We ran BEEF-vdW on Al4AsSb3 (P3m1) and found that its hole effective mass (harmonic mean over directions) is 0.192 m₀, its isotropic shear modulus μ (Hill approximation) is 29.89 GPa, its Young's modulus (Voigt–Reuss–Hill average) is 75.06 GPa, its elastic modulus C11 is 94.31 GPa and its elastic modulus C12 is 33.21 GPa.
When Al1 Ba1 F1 Si1 (No. 129) is calculated with hybrid DFT (HSE06), the formation enthalpy is -1.73 eV atom⁻¹.
We ran DFT (PBEsol) on Al1 In1 Mg1 O4 (No. 160) and found that its elastic modulus C13 is 115.3 GPa, its elastic modulus C33 is 268.0 GPa, its elastic modulus C44 is 70.03 GPa, its polycrystalline Poisson's ratio ν (Hill average) is 0.323, its isotropic aggregate V_P is 7.261 km/s and its transverse wave speed c_T in a polycrystalline solid is 3.714 km/s.
We ran DFT (r2SCAN) on Au4 Mn1 (No. 12) (remark: not the ground state) and found that its average volume per atom is 17.1 Å3/atom.
When CdI2-type vanadium diiodide is calculated with DFT (LDA), the highest spin moment of any atom is 3.005 μ_B.
When Ge1 Li2 Se2 Te1 (No. 44) is calculated with optB88-vdW, the hole effective mass (harmonic mean over directions) is 0.463 m₀.
When As4 O2 S1 Se3 (No. 1) is calculated with PBEsol+D3(BJ) (remark: doubtful: this method may have relaxed the cell to another structure than the given one), the hole effective mass (harmonic mean over directions) is 0.128 m₀.
When YCu2Ga2 (I4/mmm) (on the lattice of YZn2Ga2) is calculated with DFT (PBEsol), the (ρλ)_c is 12.60 10⁻¹⁶ Ω m².
When Cl4 I2 Rb2 Se1 (No. 87) is calculated with DFT (PBEsol), the average volume per atom is 32.2 Å3/atom.
We ran DFT (r2SCAN) on BaCdAu2Ga (I-4m2) and found that its (ρλ)_c is 30.95 10⁻¹⁶ Ω m².
When RbCdInBr6 (P312) is calculated with SevenNet-l3i5 (machine-learned potential), the min. optical phonon freq. at Γ (imag. as negative) is 33.96 1/cm.
When S1 Se2 Zn3 (No. 44) is calculated with DFT (PBEsol), the average volume per atom is 21.3 Å3/atom.
When SrMgCu2Zn2 (P-3m1) is calculated with r²SCAN+SOC, the electronic density of states near the Fermi level (within about 0.2 eV) is 0.429 states/eV per atom.
When GeTe (Cmc21) (on the lattice of SiTe) is calculated with SCAN, the electronic density of states near the Fermi level (within about 0.2 eV) is 0.182 states/eV per atom and the Fermi velocity averaged over the Fermi surface is 3.463 10⁵ m/s.
When Hf3 S5 Te1 (No. 157) is calculated with mTASK, the computed bandgap is 1.69 eV.
We ran r²SCANh on Hg1 Pb1 Se1 Te1 (No. 156) and found that its computed bandgap is 0.42 eV.
We ran DFT (PBEsol) on Au1 Ge1 Sc1 (No. 186) and found that its unit cell dimension a is 4.310 angstrom, its c is 6.787 angstrom, its ρ is 9.568 g/cm^3, its average distance from each atom to its closest neighbor is 2.659 angstrom, its shortest Ge–X distance (X in the first shell) is 2.576 angstrom and its maximum first-shell bond length around germanium is 3.196 angstrom. Experimentally, it has a = 4.308, c = 6.846 Å (X-ray diffraction).
We ran DFT (r2SCAN) on Al1 Hf2 Rh6 Sc3 (No. 71) (-2.4% equibiaxial strain in (010)) (remark: without LO-TO splitting) and found that its ω_max(Γ) is 283 1/cm.
When Al2 N5 Sc2 Y1 (No. 166) is calculated with DFT (LDA) (remark: doubtful: it includes the strain energy of another functional's geometry), the formation enthalpy is -1.85 eV atom⁻¹.
When Zr4PdAg (I422) is calculated with DFT (r2SCAN), the average volume per atom is 20.7 Å3/atom.
We ran MACE-MPA-0+D3(BJ) (machine-learned potential) on Ag1 C1 N1 O1 (No. 63) (+1% equibiaxial strain in (100)) (remark: doubtful: it relaxed to a cell whose proportions differ from the given one's by over 8%) and found that its ΔE vs. the undeformed cell is 0.679 meV/atom and its average in-plane stress (tensile positive) is 0.709 GPa.
We ran MACE-MPA-0 (machine-learned potential) on Ba1 Ga2 Mg1 Zn1 (No. 119) and found that its bulk modulus is 36 GPa.
We ran MACE-MPA-0 (machine-learned potential) on FeCu4S4 (I-42m) (+3% uniaxial strain along [001], other dimensions held) (remark: without LO-TO splitting) and found that its ω_max(Γ) is 325 1/cm.
We ran MACE-MPA-0 (machine-learned potential) on ordered SrRu2GeAs0.5P0.5 (No. 38) (-2% equibiaxial strain in (100)) and found that its average volume per atom is 18.8 Å3/atom.